DFT results

crystal  symmetry  system  experimental value  functional  remark  result
anti-Ruddlesden–Popper Ba<sub>4</sub>As<sub>2</sub>O  #139  -  -  AFQMC on cohesion (against r²SCAN+rVV10)  -  AFQMC correction to the cohesive energy -0.35 eV/atom
Na3TlBr4  R-3m  -  -  r²SCAN+rVV10  -  ΔE<sub>f</sub> -1.57 eV/atom
TiCu<sub>4</sub>S<sub>4</sub>  #215  -  -  r²SCAN+rVV10  -  volumetric mass density 4.68 g cm⁻³; decomposition energy (negative if stable) 8 meV atom⁻¹; atomization energy per atom 4.46 eV/atom
U<sub>2</sub>PS  #166  -  -  r²SCAN  -  magnetic moment 1.33 Bohr magnetons per atom
Pt2CuAl  Fm-3m  -  -  r²SCAN  -  calculated VBM–CBM gap 0.00 eV
Re<sub>2</sub>CeO<sub>7</sub>  #63  -  -  r²SCAN+U  the magnetic order is undecided  magnetic moment 0.22 Bohr magnetons per atom
BePt<sub>2</sub>Sc  #38  -  -  r²SCAN  -  volumetric mass density 12.24 g cm⁻³; decomposition energy (negative if stable) 181 meV atom⁻¹; atomization energy per atom 5.71 eV/atom; D(E<sub>F</sub>) 0.31 per eV per atom
Fe<sub>2</sub>CsN<sub>2</sub>  #139  -  -  r²SCAN  -  calculated VBM–CBM gap 0.00 eV
BiAgSe<sub>2</sub>  #166  -  -  r²SCAN+rVV10  -  elastic shear modulus 20 GPa; Young's modulus 54 GPa
LaNi3Be2  P6/mmm  -  -  r²SCAN  -  ΔE<sub>f</sub> -0.34 eV/atom
SnCs<sub>2</sub>Br<sub>2</sub>Cl<sub>4</sub>  #139  -  -  HSE06  -  calculated VBM–CBM gap 3.15 eV
KCu<sub>4</sub>P<sub>3</sub>O<sub>12</sub>  #2  -  -  r²SCAN  -  ΔE<sub>f</sub> -1.79 eV/atom
Cd<sub>2</sub>Mg<sub>4</sub>Ba<sub>3</sub>Sb<sub>6</sub>  #164  -  -  PBE  -  magnetic moment 0.00 Bohr magnetons per atom
RuScMnO<sub>6</sub>  #149  -  -  r²SCAN  -  ΔE<sub>f</sub> -2.16 eV/atom
NiNdO<sub>2</sub>  #123  -  -  r²SCAN+U  4f moments left out  magnetic moment 0.00 Bohr magnetons per atom
WLiCs<sub>2</sub>Cl<sub>6</sub>  #225  -  -  r²SCAN+rVV10  -  ΔE<sub>f</sub> -1.82 eV/atom
CoNa2GeO4  #7  -  -  a test of r²SCAN's magnetic order (no splitting calculated)  -  average altermagnetic spin splitting (HSE06) 0.000 eV
AgSrAs  #194  -  -  HSE06  -  calculated VBM–CBM gap 0.43 eV
Co<sub>4</sub>LuGe<sub>2</sub>  #136  double counting: fixed, kelvin: 600  -  PBEsol+DMFT at 600 K with a fixed double counting  -  magnetic-ion PDOS normalized to the total DOS at the poorer DMFT gap edge (0 when the gap is absent or determined by a wide band) 0.0 %
TlLiPo  #166  -  -  HSE06  -  calculated minimum direct energy gap 1.53 eV
Co<sub>4</sub>MgLu  #216  double counting: fixed, kelvin: 600  -  PBEsol+DMFT at 600 K with a fixed double counting  -  magnetic-ion PDOS normalized to the total DOS at the poorer DMFT gap edge (0 when the gap is absent or determined by a wide band) 0.0 %
VLiO<sub>2</sub>F<sub>2</sub>  #14  -  -  r²SCAN+U  -  magnetic moment 0.00 Bohr magnetons per atom
Yb<sub>2</sub>AsI  #194  -  -  r²SCAN  -  volumetric mass density 7.82 g cm⁻³; decomposition energy (negative if stable) -10 meV atom⁻¹; atomization energy per atom 3.62 eV/atom; D(E<sub>F</sub>) 0.54 per eV per atom
CdRbSb  #187  -  -  Slack's formula on r²SCAN+rVV10's elastic constants  -  lattice thermal conductivity at room temperature from the Slack model 4.5 W/(m K)
Ni<sub>2</sub>YbH<sub>6</sub>  #12  -  -  r²SCAN  the magnetic order is undecided  maximum on-site magnetic moment 0.30 Bohr magnetons; magnetization 0.00 T; absolute value of the spin polarization at E<sub>F</sub> 0.0 %; energy of the lowest non-ferromagnetic order relative to the ferromagnetic state -1 meV per magnetic atom
YIr2P2  P4/nmm  -  -  r²SCAN  -  average volume per atom 16.0 Å³/atom
Ca2Fe7O12  C2/m  -  -  r²SCAN+U  -  average volume per atom 11.8 Å³/atom
PdS  #123  -  PdS (P42/m): volume = 17.07 Å³/atom (diffraction)  r²SCAN+rVV10  -  average volume per atom 23.6 Å³/atom
Ni2BeSi2  P-3m1  -  -  PBEsol  -  ΔE<sub>f</sub> -0.54 eV/atom
Bi<sub>2</sub>GaCa<sub>3</sub>Ba<sub>3</sub>  #189  -  -  r²SCAN  -  ΔE<sub>f</sub> -0.82 eV/atom
Na2BeP2O7  C2  -  -  HSE06  -  average volume per atom 12.9 Å³/atom
Mg2Au4ZnPb  P63/mmc  -  -  r²SCAN  -  volumetric mass density 12.17 g cm⁻³; decomposition energy (negative if stable) 42 meV atom⁻¹; atomization energy per atom 3.03 eV/atom; D(E<sub>F</sub>) 0.27 per eV per atom